Calculated properties

Crystal & Symmetry & System & measured & Theory & Atomic volume [Å³/atom] \\
\hline
Fe-Pd-Co compound FePdCo$_{2}$ & I4/mmm, No. 139 & - & - & PET-OMat-S (machine-learned potential) & 12.3 \\
NaLiMg$_{2}$F$_{6}$ (sodium lithium magnesium fluoride) & Amm2, No. 38 & -2% biaxial strain parallel to (100) & - & r2SCAN meta-GGA & 9.9 \\
211 MAX phase AlV$_{2}$C & - & - & - & MS2 & 11.9 \\
Co-Pd-Ni compound CoPdNi$_{2}$ & Pmm2, No. 25 & -2.4% biaxial strain parallel to (010) & - & EAM (force field) & 11.8 \\
SrBaOSe & P4/mmm, No. 123 & at a pressure of 2 GPa & - & GGA-PBEsol & 25.7 \\
B2 AgLi & - & - & volume = 15.90 Å³/atom (diffraction) & r2SCAN meta-GGA & 15.4 \\
CeAsP & P4/nmm & - & - & GGA-PBE & 21.6 \\
CdHgO$_{2}$ (cadmium mercury oxide) & P3m1, No. 156 & - & CdHgO2 (C2/m): volume = 15.04 Å³/atom (diffraction) & GGA-PBEsol & 16.9 \\
BiAlO3 & I4/mcm & - & - & GGA-PBE & 11.0 \\
In$_{4}$TeSe$_{2}$S & P3m1, No. 156 & - & - & MACE-MPA-0+D3(BJ) (machine-learned potential) & 30.6 \\
Mn-Fe-Co compound MnFe$_{2}$Co & R$\bar{3}$m, No. 166 & +1% [11$\bar{2}$0] uniaxial strain & - & MEAM (force field) & 11.8 \\
WN (tungsten nitride) & P6$_{3}$/mmc, No. 194 & - & WN (P-6m2): volume = 10.23 Å³/atom (diffraction) & GGA-PBE & 10.2 \\
delta-MoN & P6$_{3}$mc, No. 186 & -2% [1$\bar{1}$00] uniaxial strain & unstrained MoN (P63mc): volume = 10.01 Å³/atom (diffraction) & PET-MAD-S 1.6 (machine-learned potential) & 10.0 \\
Tl2SbBi & P-4m2 & - & - & DFT-LDA & 37.1 \\
In$_{2}$CaSiGe & I4mm, No. 107 & - & - & GGA-PBEsol & 23.5 \\
InCu$_{7}$O$_{4}$ (indium copper oxide) & C2/m, No. 12 & -1% biaxial strain parallel to (001) & - & MACE-MPA-0 (machine-learned potential) & 14.4 \\